DFT results

At the PBEsol, Reuss's bound at 300 K level, Zn5Al (Cmmm) shows a PBEsol-calculated K_Reuss at 300 K of 77 GPa.
In the lab, Cd2ZrF8·6H2O (C2/c) shows a density of 3.3 g/cm³. According to r2SCAN+rVV10, Cd2ZrF8·6H2O (C2/c) has a density ρ of 3.52 g/cm³, an E_compound − E_competing phases of -15 meV atom⁻¹ and an E_coh per atom of 4.01 eV atom⁻¹.
In the lab, K2 O3 Ti1 (Cmcm) shows a density of 3.1 g/cm³. At the r2SCAN+rVV10 level, K2 O3 Ti1 (Cmc21) shows a density ρ of 2.57 g/cm³ and an E_coh per atom of 5.20 eV atom⁻¹.
At the derived from strained cells' stresses (r2SCAN) level, Li1 P1 Sr1 (P63/mmc) (temperature: 600, bands: hse06, carriers: electrons, doping: 19) shows a v_L of 5.7 km s⁻¹.
At the r2SCAN+rVV10 level, NaNbBr3Cl5 (P1) shows a volume per atom of 28 Å³/atom.
According to Boltzmann equation in PET-MAD (on a structure that the potential relaxed and DFT didn't), MgHfN2 (I41/amd) (temperature: 300) has a κ-weighted median phonon MFP (MLIP, BTE, 300 K) of 156.1 nm.
According to DFT-r2SCAN, CsPb2Nb3O10 (P4/mmm) has a magnetic moment of 0.0 Bohr magnetons per atom.
At the r2SCAN+rVV10 level, I6 In1 Li1 Rb2 (Fm-3m) shows a calculated direct band gap of 0.84 eV.
According to DFT-r2SCAN, As3 S1 Th2 (P4mm) has a magnetic moment of 0.0 Bohr magnetons per atom.
At the r2SCAN+rVV10 level, Ba7 Ga4 Sb9 (Pmmn) shows a volume per atom of 35 Å³/atom.
According to DFT-r2SCAN, Cs3 Ga4 In4 Sn1 (I-4m2) has an enthalpy of formation of -0.2 eV atom⁻¹.
At the DFT-r2SCAN level, Pt2 Ra1 Sr1 (P-6m2) shows a magnetic moment of 0.0 Bohr magnetons per atom.
At the at 0 K, r2SCAN level, VO2F (Pc) shows a maximum r_ij^S of 74.50 pm/V, a clamped (n³r)_max of 944.8 pm/V and a largest clamped electro-optic figure of merit n³r/ε with ε along the field of 38.63 pm/V.
At the DFT-PBE level, Ga1 Ge1 K1 (P63/mmc) shows a volume per atom of 29 Å³/atom.
At the DFT-r2SCAN level, Al1 La3 Mg1 Se7 (P63) shows a magnetic moment of 0.0 Bohr magnetons per atom.
At the r2SCAN+rVV10 level, Ag1 K1 Se1 (P4/nmm) shows a lowest optical phonon frequency ω_opt(Γ) of 45 cm-1 and a highest vibrational frequency of 172 cm-1.
Experiment gives WO3 (P21/c) a volume of 13.24 Å³/atom (diffraction). According to r2SCAN+U, WO3 (Ima2) has a volume per atom of 14 Å³/atom.
At the DFT-HSE06 level, Pd1 S1 Si1 (Pca21) shows a calculated band gap of 0.9 eV.
According to DFT-r2SCAN, Bi2 Hf3 Re1 Zr3 (Amm2) has a magnetic moment of 0.0 Bohr magnetons per atom.
At the DFT-r2SCAN level, Bi1 O3 Sb1 (P41) shows a magnetic moment of 0.0 Bohr magnetons per atom.
According to derived from perturbation theory for the dielectric response (r2SCAN), AuAlGeTe3 (R3m) has a refractive index for light polarised along the slowest principal axis of 5.01 and an average Born effective charge of Ge of 5.23 e.
According to DFT-PBEsol, Au1 H1 Si1 Sr1 (P3m1) has an electron-phonon resistivity at 300 K of 30 micro-ohm cm.
According to DFT-r2SCAN, As2 Pd7 Y1 (I4/mmm) has a bulk modulus of 144 GPa.
According to DFT-r2SCAN, H1 Ho1 Mg1 Si1 (P4/nmm) has a density ρ of 5.60 g/cm³, an E_compound − E_competing phases of 49 meV atom⁻¹ and an electronic DOS g(E_F) of 0.07 per eV per atom.
According to r2SCAN+rVV10 with independent particles and HSE06's gap, at 589 nm, Cl6 Li2 Se1 (P1) (gap: HSE06, wavelength: 589, thickness: 500) has a sub-direct-gap refractive index n(589 nm) of 2.28 and a refractive-index anisotropy Δn at 589 nm (when below the direct energy gap) of 0.057.
According to DFT (LDA), MgH3SCl3 (R3m) has a TD-DFT optical penetration depth δ_p at λ = 30.4 nm of 323.6 nm, a TD-DFT optical penetration depth δ_p at λ = 58.4 nm of 12.2 nm, a reflectance at a wavelength of 30.4 nm from time-dependent density functional theory of 0.28 %, a reflectance at a wavelength of 58.4 nm from time-dependent density functional theory of 9.4 % and an attenuation length at λ = 30.4 nm normalized to its value at λ = 58.4 nm of 26.6.
According to DFT-r2SCAN, ZrRuBi (F-43m) has a density ρ of 10.05 g/cm³, an E_compound − E_competing phases of 123 meV atom⁻¹, an E_coh per atom of 5.11 eV atom⁻¹ and an electronic DOS g(E_F) of 1.28 per eV per atom.
According to PET-OMAD, harmonic (on a structure that the potential relaxed and DFT didn't), Cs1 In1 Sn1 Te4 (P2) (element: In) has a frequency of the softest zone-centre optic mode with a machine-learning interatomic potential (negative when imaginary) of 35 cm-1, a highest Γ-point phonon frequency without LO-TO splitting (machine-learning potential) of 209 cm-1, a lowest vibrational wavenumber among modes that double the unit cell (machine-learned force field, negative when imaginary) of 17 cm-1, a largest imaginary phonon frequency from a machine-learning potential (given as negative, 0 if none) of 0 cm-1, an upper limit of the phonon spectrum predicted by an ML potential of 213 cm-1 and an average phonon frequency from a machine-learning interatomic potential of 92 cm-1.
At the DFT-r2SCAN level, Li2 Ni1 Si1 (R-3m) shows a width of the photon-energy interval showing hyperbolic behaviour of 0.00 eV, a C* value in CIELAB colour space of 15, a L* of 74, a redness (a*) of 1, a CIELAB b* of 15 and a smallest principal value of ħω_p of 4.24 eV.
According to r2SCAN+rVV10, Cl2 O1 Tl4 (I-42m) has a magnetic moment of 0.0 Bohr magnetons per atom.
At the DFT-r2SCAN level, Bi2 Pd1 Pt1 (P-3m1) shows an enthalpy of formation of -0.3 eV atom⁻¹.
According to DFT-r2SCAN, Au1 Cs1 Si1 (Immm) has a ħω_p (r²SCAN) of 2.84 eV, an electrical resistivity of a square nanowire 8 nm wide at 300 K (r2SCAN) of 22.2 micro-ohm cm, a phonon-limited resistivity at 77 K from the Ziman formula (r2SCAN) of 10.77 micro-ohm cm, a temperature coefficient of the phonon-limited resistivity at 300 K of 0.351 % per K, a Drude relaxation time at 300 K (r2SCAN) of 11.8 fs and a maximum-to-minimum directional resistivity ratio from the r²SCAN functional of 352.85.